First-principles data

Within vdW-DF2, Zn3As2 [R-3c] is found to have a volume of 22 Å³/atom. As measured, Zn3As2 (Pn-3m) has a volume of 19.61 Å³/atom (diffraction).
4H hexagonal metallic silver (-2% uniaxial strain along [0001]) was studied in MACE-MPA-0 (machine-learned potential), where its volume equals 18 Å³/atom. In the lab, unstrained Ag (P63/mmc) shows a volume of 18.04 Å³/atom (diffraction).
Within r²SCAN+D3(BJ), Al₃GaGe₄Se₄ [Pm] is found to have a volume of 24 Å³/atom.
Within DFT (PBEsol), hexagonal tungstia [P6/mmm] (+1% biaxial strain in the (11-20) plane) is found to have a volume of 15 Å³/atom. In experiments on unstrained WO3 (P6/mmm), the volume is 14.99 Å³/atom (diffraction).